Computed values

formula  symmetry  observed  functional  average volume per atom [Å^3/atom]
orthorhombic FeOF  Pmc2₁, #26  -  r2SCAN+U  12.0
monoclinic La₃InHf₅Se₃S₁₀  C2/m, #12  -  DFT (r2SCAN)  24.4
SrMn4S5  R-3m  -  r2SCAN+rVV10  18.9
MgB2N2  R-3m  -  DFT (r2SCAN)  7.2
GeTa4O12  I-4  -  DFT (r2SCAN)  13.0
LiBiOTe  P4/nmm  -  hybrid DFT (HSE06)  20.1
Cu3VTe2S2  Cmm2  -  r2SCAN+rVV10  21.9
rock-salt GeTe  -  volume 26.81 Å³/atom (diffraction)  r2SCAN+rVV10  26.3